Calculated properties

beta-Mn2V2O7 (space group C2/m), +2.4% uniaxial strain along [010] by SCAN -> largest atomic spin magnetic moment 4.353 μ_B [experiment: unstrained Mn2V2O7 (alpha, triclinic, P-1): ordered moment = 5.19 μB (single crystal, for Mn, 4 K, single-crystal neutron diffraction refinement)]
AlFe2Sr2 (space group C2) by DFT-PBE -> largest atomic spin magnetic moment 2.250 μ_B
CrPdO2 (space group C2/m), +1.5% uniaxial strain along [010] by HSE03 -> largest atomic spin magnetic moment 2.343 μ_B [experiment: CrPdO2 (R-3m): ordered moment = 2.2 μB (for Cr, at 2 K, by neutron diffraction, on a single crystal)]
CoCO3 (space group R-3c), spins ferromagnetic by DFT-PBE -> largest atomic spin magnetic moment 2.624 μ_B
TiCoO3 (space group R-3), +3% biaxial strain in the (10-10) plane by PBE+U -> largest atomic spin magnetic moment 2.672 μ_B [experiment: unstrained TiCoO3 (ilmenite, R-3): ordered moment = 3.08 μB (for Co, 1.5 K, neutron powder diffraction)]
CrSBr (space group Pmmn), -1.6% uniaxial strain along [001] by rev-vdW-DF2 -> largest atomic spin magnetic moment 2.885 μ_B, ΔE vs. the undeformed cell 0.528 meV atom⁻¹, longitudinal stress in uniaxial tension (+) or compression (−) -0.365 GPa [experiment: CrSBr (Pmmn): ordered moment = 3.09 μB (for Cr, at 1.8 K, by neutron diffraction, on a powder)]
VLuO3 (space group Pm-3m) by DFT-PBEsol (remark: doubtful) -> largest atomic spin magnetic moment 0.435 μ_B [experiment: VLuO3 (Pnma): ordered moment = 1.2 μB (single crystal, for V, single-crystal neutron diffraction and spherical neutron polarimetry)]
H2FeO2, sheet, -0.5% biaxial strain in its plane by DFT-PBEsol -> largest atomic spin magnetic moment 3.605 μ_B, ΔE vs. the undeformed cell 0.328 meV atom⁻¹, average in-plane stress σ_2D (+ tensile, − compressive) -0.321 N/m